Calculated properties

Calculations on L12 Ag3Mg in Pm-3m with RPBE yield an average electron speed at the Fermi level of 13.10 10⁵ m/s. Calculations on Ga3P2As in P3m1 with DFT-PBEsol yield a vt (polycrystal) of 3.290 km s⁻¹ and an elastic-constant Debye temperature TD of 394.1 K. Calculations on NiRu in P4/mmm with DFT-PBE yield an average volume per atom of 12.4 A^3/atom. With DFT (LDA), we obtain for hcp cadmium metal in P63/mmc (at 1 GPa) an average DOS within approximately ±0.2 eV of the Fermi level of 0.261 states/eV per atom. Calculations on gallium(III) chloride in R-3c with DFT-PBEsol yield an average volume per atom of 20.8 A^3/atom. In the lab, GaCl3 (C2/m) shows a volume of 29.31 Å³/atom (diffraction). Calculations on TiCuAl2 in P3m1 with PW91 (remark: doubtful) yield an average electron speed at the Fermi level of 2.654 10⁵ m/s. Calculations on TaMo2CN2 in P3m1 with DFT-PBEsol yield a B0 of 366 GPa. With DFT-PBEsol, we obtain for WGeSi in I4mm a calculated bandgap energy of 0.00 eV.